Calculated properties

Compound, Space group, Case, experimental value, Functional, Remark, Result
platinum nickel germanide (PtNi3Ge4), "Pm, no. 6", +4.5% [010] uniaxial strain, -, PBEsol, -, volume 14.1 Å³/atom
orthorhombic magnesium silicon nitride, -, -, band gap 5.6 eV (X-ray emission and absorption), r²SCAN, -, calculated band gap 4.80 eV
WHfS2Te2, "P-3m1, no. 164", at 3 gigapascals, -, r²SCAN+D3(BJ), -, volume 21.0 Å³/atom
cubic K2SnCl6, Fm-3m, -, formation enthalpy -1482 kJ/mol (cubic), PET-MAD-S 1.6 (machine-learned potential), -, formation energy -1.73 eV/atom
indium tin sulfide (InSnS3), "C2/m, no. 12", -, -, r²SCAN+D3(BJ), -, volume 24.6 Å³/atom
BZO, "P2_1/m, no. 11", -, "BaZrO3 (cubic perovskite, Pm-3m): smallest direct gap 4.89 eV (UV-visible transmittance)", HSE06, -, calculated smallest direct gap 5.045 eV
BaCa3O12, C2, -, -, r²SCAN, -, density 3.486 g/cm³; mean distance to the nearest neighbour 1.703 Å; lattice constant a 13.19 Å; lattice constant b 6.081 Å; lattice constant c 5.977 Å; β of the conventional cell 116.7 °
HfTiAsSb, "P3m1, no. 156", ordered P3m1 structure with 38% unlike-atom pairs, -, PET-OMAD-S (machine-learned potential), -, transverse speed of sound in a polycrystal 2.473 km/s; elastic Debye temperature 303.0 K
U-Pt-In compound UPt2In, "I4/mmm, no. 139", -, -, r²SCAN, -, volume 20.0 Å³/atom
molybdenum vanadium telluride (Mo2VTe6), "C2/m, no. 12", -, -, LDA, doubtful: it includes the strain energy of another functional's geometry, formation energy -0.21 eV/atom
manganese cobalt hafnium silicide (MnCoHfSi2), "I-4m2, no. 119", -, -, MACE-MPA-0 (machine-learned potential), doubtful: it relaxed to a cell whose proportions differ from the given one's by over 8%, shear modulus (Hill average) 82.98 GPa; Young's modulus (Hill average) 213.1 GPa; elastic constant C11 236.1 GPa; elastic constant C12 116.0 GPa; elastic constant C13 131.6 GPa; elastic constant C33 250.5 GPa
Fe-Ni compound FeNi6, "R-3m, no. 166", -, -, EAM (force field), -, volume 11.0 Å³/atom
W-Mo-Co compound W2MoCo3, "Pmm2, no. 25", "(010) biaxial strain, ε = +1.2%", -, HSE06, -, "energy relative to the unstrained cell 4.207 meV/atom; mean in-plane stress, positive in tension 4.047 GPa"
technetium platinum oxide (TcPt3O6), "Cmmm, no. 65", "(010) biaxial strain, ε = +1.5%", -, r²SCAN+SOC, -, volume 11.5 Å³/atom
manganese germanide (Mn3Ge), "P6_3/mmc, no. 194", -, "Mn3Ge (D0_22, I4/mmm): saturation moment per atom 0.23 μB (298 K, composition Mn3.4Ge)", AM05, -, net magnetic moment 1.09 μB/atom
GaIn5As3Sb3, "Pmm2, no. 25", -, -, r²SCAN, -, volume 30.7 Å³/atom
Sc5GeS4, "I4/m, no. 87", -, -, SevenNet-l3i5 (machine-learned potential), -, elastic constant C44 34.29 GPa; Poisson's ratio (Hill average) 0.303; longitudinal speed of sound in a polycrystal 6.250 km/s; transverse speed of sound in a polycrystal 3.324 km/s; elastic Debye temperature 416.9 K
barium titanium oxide (Ba3Ti2O7), "Imm2, no. 44", "(010) biaxial strain, ε = -1%", -, rigid-ion Morse (force field), doubtful, volume 14.1 Å³/atom
NbW4S9Te, "R3m, no. 160", -, -, r²SCAN+D3(BJ), -, density of states within about 0.4 eV of the Fermi level 0.171 states/eV per atom
spinel dilithium molybdate, -, -, "Li2MoO4 (R-3): volume 13.49 Å³/atom (150 K, diffraction)", HSE06, -, volume 10.7 Å³/atom
Si3CS8, "C2, no. 5", -, -, SevenNet-0+D3(BJ) (machine-learned potential), -, volume 23.7 Å³/atom
Mg2HgZnSe4, R3m, -, -, HLE17, -, mean electron effective mass 0.18 m_e
Hf-Sn compound Hf3Sn, "Pm-3n, no. 223", -, -, vdW-DF3-opt1, doubtful: it includes the strain energy of another functional's geometry, formation energy -0.24 eV/atom
Co3CuSn4, P3m1, -, -, optB86b-vdW, doubtful: it includes the strain energy of another functional's geometry, formation energy 0.29 eV/atom